{"formula": "MgCu2SiS4", "sg": "Pmn21", "xc": "HSE06+BSE", "BSE refractive index at 589 nm": 2.635}
{"formula": "Rb4ClBr3", "sg": "Pm-3m", "case": "ε_[110] = +1.2%, uniaxial", "xc": "HSE06+BSE", "BSE refractive index at 589 nm": 1.758}
{"formula": "Al3PAs2", "sg": "P3m1", "case": "at a pressure of 1.5 GPa", "xc": "HSE06+BSE", "BSE refractive index at 589 nm": 3.243}
{"formula": "CaMgSe2", "sg": "R3m", "xc": "HSE06+BSE", "BSE refractive index at 589 nm": 2.686}
{"formula": "Lu2YAlO6", "sg": "R-3", "case": "constrained to the La2YAlO6 lattice", "xc": "HSE06+BSE", "BSE refractive index at 589 nm": 2.067}
{"formula": "BaGaAlSe4", "sg": "P4/nbm", "case": "(001)-plane biaxial strain: +1.5%", "xc": "HSE06+BSE", "BSE refractive index at 589 nm": 2.581}
{"formula": "BaPbLu4O8", "sg": "Amm2", "xc": "HSE06+BSE", "BSE refractive index at 589 nm": 2.174}
{"formula": "SnPbHf2O6", "sg": "R3m", "xc": "HSE06+BSE", "BSE refractive index at 589 nm": 2.548}
{"formula": "CaTl2I4", "sg": "C2/m", "xc": "HSE06+BSE", "BSE refractive index at 589 nm": 2.546}
{"formula": "Y3LuO6", "sg": "P3m1", "case": "constrained to the La3LuO6 lattice", "xc": "HSE06+BSE", "BSE refractive index at 589 nm": 2.159}
{"formula": "ScGaAl2O6", "sg": "R3m", "xc": "G0W0+BSE", "BSE refractive index at 589 nm": 1.859}
{"formula": "BeMg3Se4", "sg": "I-42m", "case": "constrained to the BeMg3S4 lattice", "xc": "G0W0+BSE", "BSE refractive index at 589 nm": 2.332}
{"formula": "MgGa2HfO6", "sg": "R3", "xc": "HSE06+BSE", "BSE refractive index at 589 nm": 2.069}
{"formula": "BaSrCdB2O6", "sg": "Cm", "xc": "HSE06+BSE", "BSE refractive index at 589 nm": 1.936}
{"formula": "spinel zinc gallate", "sg": "Fd-3m", "measured": "refractive index 1.91 (spectroscopic ellipsometry)", "xc": "HSE06+BSE", "BSE refractive index at 589 nm": 1.969}
{"formula": "Ca4Ga6O13", "sg": "I-43m", "xc": "HSE06+BSE", "BSE refractive index at 589 nm": 1.793}